Cu2CaGeS2Te2 in Fmm2 was studied in HISS, where its calculated Eg (direct) equals 2.457 eV and its directionally averaged hole effective mass (harmonic mean) equals 0.565 m0.

SrCa4CdSe6 in C2/m was studied in hybrid DFT (HSE06), where its calculated Eg (direct) equals 2.916 eV.

BiAuNaRb in Ama2, #40 was studied in DFT (PBEsol), where its calculated Eg (direct) equals 0.664 eV.

Within DFT (PBEsol), HfS in P63mc, #186 (remark: doubtful: the gap is so narrow that the bands may be crossed or inverted) is found to have a calculated Eg (direct) of 0.145 eV.

Within r2SCAN+rVV10, Pb4SnSe4Te in R3m, #160 is found to have a calculated Eg (direct) of 0.437 eV. In the lab, Pb4SnSe4Te (alloy, Fm-3m) shows a band gap of 0.14 eV (300 K, handbook value).

SbSeCl in C2/m, #12 (under biaxial strain of +3% in the (100) plane) was studied in HSE06+D3, where its calculated Eg (direct) equals 1.925 eV.

Within r2SCAN+D3(BJ), Sc4Se3SCl4 in Fmm2, #42 (under biaxial strain of -1% in the (001) plane) is found to have a calculated Eg (direct) of 1.762 eV.

Within rev-vdW-DF2, Al3GaP2Sb2 in P-4m2, #115 (uniaxial [001] strain of +1%) is found to have a calculated Eg (direct) of 0.771 eV.